DFT-LDA gives Zn<sub>3</sub>SeTe<sub>2</sub> (I-4m2) a theoretical max. energy gap near E<sub>F</sub> of 0.936 eV and a theoretical gap between the highest occupied and lowest unoccupied levels of 0.936 eV.
r2SCAN meta-GGA predicts that pyrite-type MgO<sub>2</sub> has a theoretical max. energy gap near E<sub>F</sub> of 4.586 eV and a theoretical gap between the highest occupied and lowest unoccupied levels of 4.586 eV. In the lab, MgO2 (Pa-3) shows an optical gap of 4.41 eV (nanostructure, UV-Vis absorption).
HSE06 hybrid DFT predicts that the neutral point defect Vac<sub>Al</sub> (site 2 of 2) in Al<sub>4</sub>ZnMnTe<sub>8</sub> (P1) (28-atom cell) has a theoretical max. energy gap near E<sub>F</sub> of 1.026 eV, a theoretical gap between the highest occupied and lowest unoccupied levels of 0.131 eV, a net spin magnetisation per cell of 7 Bohr magnetons and a maximum local spin moment of 4.269 Bohr magnetons.
HSE06 hybrid DFT gives ScInO<sub>3</sub> (P6<sub>3</sub>/mmc) a theoretical max. energy gap near E<sub>F</sub> of 3.755 eV and a theoretical gap between the highest occupied and lowest unoccupied levels of 3.755 eV.
HSE06 hybrid DFT gives half-Heusler ScPtSb (F-43m) a theoretical max. energy gap near E<sub>F</sub> of 0.960 eV and a theoretical gap between the highest occupied and lowest unoccupied levels of 0.960 eV.
HSE06 hybrid DFT predicts that K substituting for Ba in Ba2CaWO6 (I4/m) (1 in 6) has a theoretical max. energy gap near E<sub>F</sub> of 3.968 eV, a theoretical gap between the highest occupied and lowest unoccupied levels of 0.000 eV, a net spin magnetisation per cell of 1 Bohr magnetons and a maximum local spin moment of 0.094 Bohr magnetons. When undoped Ba2CaWO6 (I4/m) is measured, the band gap is 3.6 eV (powder, diffuse reflectance).
DFT (PBE) gives the neutral point defect Vac<sub>Se</sub> in Cd<sub>3</sub>S<sub>2</sub>Se (P3m1) (24-atom cell) a theoretical max. energy gap near E<sub>F</sub> of 0.966 eV and a theoretical gap between the highest occupied and lowest unoccupied levels of 0.966 eV.
MS2 predicts that Si<sub>3</sub>Ge<sub>5</sub> (P-43m) has a theoretical max. energy gap near E<sub>F</sub> of 0.838 eV and a theoretical gap between the highest occupied and lowest unoccupied levels of 0.838 eV.
HSE06@PBE gives the neutral point defect Si<sub>Ge</sub> in GeSi<sub>2</sub> (Imm2) (30-atom cell) a theoretical max. energy gap near E<sub>F</sub> of 1.202 eV and a theoretical gap between the highest occupied and lowest unoccupied levels of 1.202 eV.
AM05 gives a neutral O vacancy (site 4 of 4) in SiO2 (P21) (36-atom cell) a theoretical max. energy gap near E<sub>F</sub> of 5.924 eV and a theoretical gap between the highest occupied and lowest unoccupied levels of 5.924 eV. In experiments on undoped SiO2 (phase not stated), the band gap is 9.0 eV (indirect).
GFN1-xTB (tight binding) gives the neutral point defect Vac<sub>S</sub> (site 5 of 7) in W<sub>4</sub>SeS<sub>7</sub> (Cm) (24-atom cell) a theoretical max. energy gap near E<sub>F</sub> of 0.286 eV and a theoretical gap between the highest occupied and lowest unoccupied levels of 0.286 eV.
DFT (PBEsol) predicts that the neutral point defect H<sub>i</sub> in Al<sub>2</sub>GaInSe<sub>6</sub> (R3) (30-atom cell) has a theoretical max. energy gap near E<sub>F</sub> of 0.213 eV and a theoretical gap between the highest occupied and lowest unoccupied levels of 0.000 eV.